Computed values

[RPBE] hexagonal MoHfN₂ (P-6m2, hexagonal): density of states within about 0.2 eV of the Fermi level = 0.644 states/eV per atom
[PBEsol] monoclinic Cu₂AgPt (P2, monoclinic), same cell size and shape as NiAgCu₂: density of states within about 0.2 eV of the Fermi level = 0.349 states/eV per atom
[revPBE] BaCaNb2O6 (P4/mmm), -4.5% biaxial strain in the (001) plane (remark: doubtful): density of states within about 0.2 eV of the Fermi level = 0.243 states/eV per atom
[PBE] Bi2O2Se (I4/mmm), at 1.5 GPa: hole mass (harmonic mean over directions) = 0.489 m_e; vs measured: Bi2O2Se (I4/mmm) at ambient pressure: hole mass 0.3 m_e (single crystal, transverse, ARPES)
[r²SCAN] TiNbGeSi3 (C2), +1% uniaxial strain along [100] (remark: doubtful: it includes the strain energy of another functional's geometry): energy relative to the unstrained cell = -0.342 meV/atom
[PBEsol] rhombohedral CuNb (R-3m, rhombohedral), same cell size and shape as MoCu: mean distance to the nearest neighbour = 2.643 Å, mean distance from the Nb site to its 12 nearest neighbours = 2.685 Å
[optB88-vdW] cubic MoTiCa₂O₆ (Fm-3m, cubic): density of states within about 0.2 eV of the Fermi level = 0.333 states/eV per atom
[r²SCAN] trigonal ordered Mg₀.₅Cd₀.₅S (P3m1, trigonal): volume = 24 Å³/atom
[PET-OMat-S (machine-learned potential)] cubic CuCoFeCr (F-43m, cubic) (remark: without LO-TO splitting): highest zone-center phonon frequency = 241 cm-1
[PBE] ReSSe, ultrathin sheet: density of states within about 0.2 eV of the Fermi level = 0.530 states/eV per atom, mean in-plane Young's modulus of the sheet = 86.89 N/m
[PBE] trigonal Hf₂WSiO₈ (P3m1, trigonal): density of states within about 0.4 eV of the Fermi level = 0.386 states/eV per atom
[PBE] Nb3Cr2N5 (C2/m), +3.6% biaxial strain in the (100) plane, other dimensions held: net magnetic moment = 0.5 μB/atom